Formula; Space group; System; Theory; Remark; Result; measured
monoclinic WMoSi4; C2/m; -; DFT-LDA; -; "cell length a 8.399 Å; cell parameter along the b axis 3.179 Å; c 6.358 Å; ρ 8.286 g/cm^3; ⟨d_NN⟩ 2.575 Å; conventional unit-cell parameter β 112.2 degrees"; -
monoclinic HfZr2TiSi4; Pm; -; r²SCAN; -; formation energy from the elements -0.89 eV/atom; -
AuBe; P213; neutral Be-on-Au antisite, 32-atom cell; r²SCAN; -; DOS near E_F (about ±0.4 eV) 0.195 states/eV per atom; -
(0001)-oriented C40 HfSn2 surface; -; 7.6 Å thick film; PET-MAD-S 1.6 (machine-learned potential); -; E_surf 1.32 J/m2; -
GaAlNAs; P3m1; neutral H interstitial, 36-atom cell, from the pure elements; DFT-LDA; doubtful: it includes the strain energy of another functional's geometry; formation energy -0.67 eV; -
alpha-lithium oxide; -; -; HSE06@PBE; -; "theoretical widest DOS gap near the Fermi level E_F 6.608 eV; theoretical ε(lowest unoccupied) − ε(highest occupied) 6.608 eV"; band gap = 8.0 eV
trigonal LaYO3 (lanthanum yttrium oxide); P3m1; V_O^{×} (site 8 of 9), 45-atom host supercell; HSE06@PBE; -; "theoretical widest DOS gap near the Fermi level E_F 4.026 eV; theoretical ε(lowest unoccupied) − ε(highest occupied) 1.280 eV"; -
(10-10)-oriented trigonal CuAl3 surface; P-3m1; 9.6 Å thick film; PET-OMAD-S (machine-learned potential); -; E_surf 0.77 J/m2; -
Ru2PSb; Pmn21; (010) surface, 19.4 Å film; GGA-PBE; -; E_surf 1.35 J/m2; -
anti-PbCl2-type rubidium sulfide; -; -; RPBE; -; theoretical E_gap 2.43 eV; -
tetragonal In3As2Sb; I-4m2; -; GGA-PBEsol; -; "cell length a 4.418 Å; c 18.64 Å"; -
1T-TiSe2; P-3m1; sheet, 1 layer; PBE+rVV10L; -; DOS near E_F (about ±0.2 eV) 0.309 states/eV per atom; -